PET-OMat-S (machine-learned potential) run on CsLi2P in R-3m, No. 166 (remark: without LO-TO splitting) finished: highest Γ-point phonon frequency = 449 1/cm
PET-OMat-S (machine-learned potential) run on LiGaO2 in I41/amd, No. 141 finished: average κL at 300 K = 7.784 W/m·K, lattice thermal conductivity κ⊥ (normal to c) at 300 K = 7.580 W/m·K, c-axis phonon thermal conductivity κph at T = 300 K = 8.193 W/m·K, average lattice thermal conductivity of the isotopically pure crystal at 300 K = 7.818 W/m·K; vs experiment: LiGaO2 (Pna21): thermal conductivity = 17 W/(m K) (single crystal, 295 K, 3-omega)
HSE06 run on TiPdNiGa in F-43m, No. 216, in the unit cell of TiPdNiAl finished: N(E) within ~0.2 eV of EF = 0.530 states/eV per atom, spin polarisation in the vicinity of the Fermi level = 10.36 %, highest spin magnetic moment among all atomic sites = 0.245 μ_B
r2SCAN+rVV10 run on GeTiO3 in P21/m, No. 11 finished: mean Ge–neighbor distance (3 nearest neighbors) = 2.013 Å
PET-OMat-S (machine-learned potential) run on Rh3Cu6InSn2 in C2/m, No. 12, +1.5% [010]/[100] shear strain finished: lowest q = 0 optical phonon frequency ν_opt (minus sign if imaginary) = 62.13 1/cm
HSE06 run on OsGa3 in P42/mnm finished: calculated band gap = 1.16 eV
HSE06 run on YGe in P21/m finished: average volume per atom = 22.6 Å³ per atom
HSE06 run on AgGaO2 in I-42d, No. 122, ε_[110] = -1.2%, uniaxial finished: average volume per atom = 13.7 Å³ per atom; vs experiment: unstrained AgGaO2 (Pna21): volume = 13.59 Å³/atom (293 K, diffraction)
PBEsol run on CoSi in Immm, No. 71, +3.38% [010]/[001] shear strain (remark: without LO-TO splitting) finished: highest Γ-point phonon frequency = 523 1/cm; vs experiment: unstrained CoSi (B20 cubic, P213): highest zone-centre phonon = 423.4 cm⁻¹ (single crystal, 40 K, inelastic neutron scattering)
PBEsol+DMFT run on Ni7Zn in Fm-3m finished: long-time d-shell moment in the paramagnet (maximum over sites) = 0.260 μ_B, highest instantaneous on-site magnetic moment of the d electrons = 1.026 μ_B, quasiparticle mass enhancement factor m*/mb = 2.114
HSE06 run on Sc2AlN3 in Immm, No. 71, ε_[010] = +2.4%, uniaxial finished: average volume per atom = 10.5 Å³ per atom
rVV10 run on β-KrF2 finished: average volume per atom = 19.6 Å³ per atom
LDA run on InSbS3 in C2/m, No. 12 finished: orientationally averaged effective hole mass (harmonic average) = 0.765 m₀
r2SCAN run on Ru3CN2 in Amm2, No. 38 finished: lowest q = 0 optical phonon frequency ν_opt (minus sign if imaginary) = -115.6 1/cm
r2SCAN run on In2AlPTe3 in Cm, No. 8 finished: enthalpy of formation = -0.45 eV/atom
GFN1-xTB (tight binding) run on NiSi2 in Fm-3m, No. 225, -2.25% equibiaxial strain in (110), other strain components zero finished: strain energy per atom = 10.36 meV/atom, half-trace of the in-plane stress tensor (compression negative) = -5.258 GPa